DFT results

When C14H26NiO6 (space group P-1) is calculated with r2SCAN+rVV10, the B/G is 1.93, the v_l is 3.83 km/s, the S-wave velocity V_S is 2.12 km/s, the average sound speed v_avg is 2.36 km/s, the T_Debye is 350 K and the κ_L,min is 1.1 W m-1 K-1. When Sr2Cu2FeAlO7 (space group Ima2) is calculated with r2SCAN+U, the B/G is 2.23, the v_l is 6.14 km/s, the S-wave velocity V_S is 3.26 km/s, the average sound speed v_avg is 3.64 km/s, the T_Debye is 469 K and the κ_L,min is 1.3 W m-1 K-1. When CaRh2Ga9 (space group P6/mmm) is calculated with r2SCAN meta-GGA (remark: metallic, and in good metals electrons carry most of the heat), the B/G is 2.10, the v_l is 4.54 km/s, the S-wave velocity V_S is 2.45 km/s, the average sound speed v_avg is 2.73 km/s, the T_Debye is 310 K and the κ_L,min is 0.76 W m-1 K-1. We ran r2SCAN meta-GGA on CaLaRh2As2 (space group Imm2) (remark: metallic, and in good metals electrons carry most of the heat) and found that its B/G is 3.26, its v_l is 4.59 km/s, its S-wave velocity V_S is 2.14 km/s, its average sound speed v_avg is 2.41 km/s, its T_Debye is 258 K and its κ_L,min is 0.64 W m-1 K-1. We ran r2SCAN meta-GGA on Rb2AuH3 (space group C2/c) and found that its B/G is 2.17, its v_l is 2.06 km/s, its S-wave velocity V_S is 1.10 km/s, its average sound speed v_avg is 1.23 km/s, its T_Debye is 129 K and its κ_L,min is 0.29 W m-1 K-1. When Mg3RhPd2 (space group P-3m1) is calculated with r2SCAN meta-GGA (remark: metallic, and in good metals electrons carry most of the heat), the B/G is 1.86, the v_l is 5.26 km/s, the S-wave velocity V_S is 2.94 km/s, the average sound speed v_avg is 3.27 km/s, the T_Debye is 393 K and the κ_L,min is 1.0 W m-1 K-1. We ran r2SCAN meta-GGA on Lu2Co3Si5 (space group C2/c) (remark: metallic, and in good metals electrons carry most of the heat) and found that its B/G is 1.65, its v_l is 5.98 km/s, its S-wave velocity V_S is 3.46 km/s, its average sound speed v_avg is 3.84 km/s, its T_Debye is 474 K and its κ_L,min is 1.2 W m-1 K-1. When Al2O3 (aluminum oxide) (space group R-3) is calculated with r2SCAN meta-GGA, the B/G is 1.49, the v_l is 10.2 km/s, the S-wave velocity V_S is 6.09 km/s, the average sound speed v_avg is 6.74 km/s, the T_Debye is 968 K and the κ_L,min is 2.9 W m-1 K-1. Experimentally, Al2O3 (corundum, R-3c) has a longitudinal speed of sound of 10.845 km/s (polycrystal, 298 K, ultrasonic interferometry). Experimentally, Al2O3 (phase not stated) has a transverse speed of sound of 6.16 km/s. Experimentally, Al2O3 (sapphire, R-3c) has a Debye temperature of 980 K (single crystal, approximate value). When LaAlO3 (LAO) (space group Cmcm) is calculated with r2SCAN meta-GGA, the B/G is 2.03, the v_l is 6.43 km/s, the S-wave velocity V_S is 3.51 km/s, the average sound speed v_avg is 3.92 km/s, the T_Debye is 475 K and the κ_L,min is 1.2 W m-1 K-1. We ran r2SCAN+rVV10 on La4PTe3 (space group I4/mmm) (remark: metallic, and in good metals electrons carry most of the heat) and found that its B/G is 2.00, its v_l is 4.11 km/s, its S-wave velocity V_S is 2.25 km/s, its average sound speed v_avg is 2.51 km/s, its T_Debye is 234 K and its κ_L,min is 0.47 W m-1 K-1. We ran r2SCAN meta-GGA on La3CuSiS7 (space group P63) and found that its B/G is 1.90, its v_l is 5.02 km/s, its S-wave velocity V_S is 2.79 km/s, its average sound speed v_avg is 3.11 km/s, its T_Debye is 327 K and its κ_L,min is 0.74 W m-1 K-1. When hexagonal chromium disilicide is calculated with r2SCAN meta-GGA, the B/G is 1.23, the v_l is 9.34 km/s, the S-wave velocity V_S is 5.84 km/s, the average sound speed v_avg is 6.43 km/s, the T_Debye is 847 K and the κ_L,min is 2.3 W m-1 K-1. In the lab, it shows a Debye temperature of 793 K (single crystal, from elastic constants, from the single-crystal elastic constants of Nakamura). We ran r2SCAN meta-GGA on CaYCu4Si4 (space group P4/mmm) (remark: metallic, and in good metals electrons carry most of the heat) and found that its B/G is 1.59, its v_l is 6.32 km/s, its S-wave velocity V_S is 3.69 km/s, its average sound speed v_avg is 4.10 km/s, its T_Debye is 486 K and its κ_L,min is 1.2 W m-1 K-1. We ran r2SCAN meta-GGA on Ca2Al2SiO7 (C2AS) (space group P21) and found that its B/G is 1.99, its v_l is 7.71 km/s, its S-wave velocity V_S is 4.23 km/s, its average sound speed v_avg is 4.72 km/s, its T_Debye is 607 K and its κ_L,min is 1.7 W m-1 K-1. When (N2H6)(BF4)2 (space group P-1) is calculated with r2SCAN+rVV10, the B/G is 2.38, the v_l is 4.82 km/s, the S-wave velocity V_S is 2.50 km/s, the average sound speed v_avg is 2.80 km/s, the T_Debye is 409 K and the κ_L,min is 1.3 W m-1 K-1. We ran r2SCAN meta-GGA on Ba2Cu2O3 (space group C2/m) and found that its B/G is 2.90, its v_l is 3.88 km/s, its S-wave velocity V_S is 1.88 km/s, its average sound speed v_avg is 2.12 km/s, its T_Debye is 228 K and its κ_L,min is 0.56 W m-1 K-1. We ran r2SCAN+rVV10 on Hg2Cd3SeS4 (space group I-4m2) and found that its B/G is 4.33, its v_l is 3.57 km/s, its S-wave velocity V_S is 1.50 km/s, its average sound speed v_avg is 1.70 km/s, its T_Debye is 171 K and its κ_L,min is 0.42 W m-1 K-1. We ran r2SCAN meta-GGA on SnB2S4 (space group P21/c) and found that its B/G is 1.67, its v_l is 4.50 km/s, its S-wave velocity V_S is 2.59 km/s, its average sound speed v_avg is 2.88 km/s, its T_Debye is 322 K and its κ_L,min is 0.76 W m-1 K-1. When Ti2TaAl (space group P4/mmm) is calculated with r2SCAN meta-GGA (remark: metallic, and in good metals electrons carry most of the heat), the B/G is 2.20, the v_l is 5.11 km/s, the S-wave velocity V_S is 2.72 km/s, the average sound speed v_avg is 3.04 km/s, the T_Debye is 352 K and the κ_L,min is 0.89 W m-1 K-1. When GaIr2O6 (space group P321) is calculated with r2SCAN meta-GGA (remark: metallic, and in good metals electrons carry most of the heat), the B/G is 2.24, the v_l is 6.39 km/s, the S-wave velocity V_S is 3.38 km/s, the average sound speed v_avg is 3.78 km/s, the T_Debye is 519 K and the κ_L,min is 1.6 W m-1 K-1. When NaAuF4 (sodium tetrafluoroaurate) (space group I4/mcm) is calculated with r2SCAN meta-GGA, the B/G is 1.94, the v_l is 3.33 km/s, the S-wave velocity V_S is 1.84 km/s, the average sound speed v_avg is 2.05 km/s, the T_Debye is 255 K and the κ_L,min is 0.68 W m-1 K-1. We ran r2SCAN+rVV10 on La2RhTe (space group R-3m) (remark: metallic, and in good metals electrons carry most of the heat) and found that its B/G is 2.41, its v_l is 3.79 km/s, its S-wave velocity V_S is 1.96 km/s, its average sound speed v_avg is 2.20 km/s, its T_Debye is 211 K and its κ_L,min is 0.45 W m-1 K-1. When Nb2VIr (space group Ama2) is calculated with r2SCAN meta-GGA (remark: metallic, and in good metals electrons carry most of the heat), the B/G is 2.11, the v_l is 5.88 km/s, the S-wave velocity V_S is 3.17 km/s, the average sound speed v_avg is 3.54 km/s, the T_Debye is 419 K and the κ_L,min is 1.1 W m-1 K-1. When Lu2FeC4 (space group Ibam) is calculated with r2SCAN meta-GGA (remark: metallic, and in good metals electrons carry most of the heat), the B/G is 2.15, the v_l is 5.44 km/s, the S-wave velocity V_S is 2.91 km/s, the average sound speed v_avg is 3.25 km/s, the T_Debye is 423 K and the κ_L,min is 1.2 W m-1 K-1. We ran r2SCAN meta-GGA on Rb7NaSi8 (space group Pa-3) and found that its B/G is 2.04, its v_l is 3.24 km/s, its S-wave velocity V_S is 1.76 km/s, its average sound speed v_avg is 1.97 km/s, its T_Debye is 179 K and its κ_L,min is 0.35 W m-1 K-1. When C4H7N5O (space group P-1) is calculated with r2SCAN+rVV10, the B/G is 2.07, the v_l is 4.51 km/s, the S-wave velocity V_S is 2.44 km/s, the average sound speed v_avg is 2.72 km/s, the T_Debye is 400 K and the κ_L,min is 1.3 W m-1 K-1. We ran r2SCAN meta-GGA on La6N5 (space group C2/m) (remark: metallic, and in good metals electrons carry most of the heat) and found that its B/G is 1.71, its v_l is 4.93 km/s, its S-wave velocity V_S is 2.83 km/s, its average sound speed v_avg is 3.14 km/s, its T_Debye is 343 K and its κ_L,min is 0.79 W m-1 K-1. When HgCdTe2 (space group Pmn21) is calculated with r2SCAN+rVV10, the B/G is 3.30, the v_l is 2.96 km/s, the S-wave velocity V_S is 1.38 km/s, the average sound speed v_avg is 1.55 km/s, the T_Debye is 142 K and the κ_L,min is 0.30 W m-1 K-1. We ran r2SCAN meta-GGA on Ca2ZnAsP (space group Cmc21) and found that its B/G is 1.57, its v_l is 5.23 km/s, its S-wave velocity V_S is 3.07 km/s, its average sound speed v_avg is 3.40 km/s, its T_Debye is 358 K and its κ_L,min is 0.79 W m-1 K-1. When FeIr2Ge4 (space group C2/m) is calculated with r2SCAN meta-GGA (remark: metallic, and in good metals electrons carry most of the heat), the B/G is 1.87, the v_l is 4.17 km/s, the S-wave velocity V_S is 2.33 km/s, the average sound speed v_avg is 2.60 km/s, the T_Debye is 301 K and the κ_L,min is 0.74 W m-1 K-1. When ScSe5 (space group Cmcm) is calculated with r2SCAN+rVV10 (remark: metallic, and in good metals electrons carry most of the heat), the B/G is 2.97, the v_l is 2.97 km/s, the S-wave velocity V_S is 1.43 km/s, the average sound speed v_avg is 1.61 km/s, the T_Debye is 162 K and the κ_L,min is 0.37 W m-1 K-1. When Na3FeSe3 (space group P21/c) is calculated with r2SCAN meta-GGA, the B/G is 2.12, the v_l is 3.40 km/s, the S-wave velocity V_S is 1.83 km/s, the average sound speed v_avg is 2.04 km/s, the T_Debye is 209 K and the κ_L,min is 0.46 W m-1 K-1.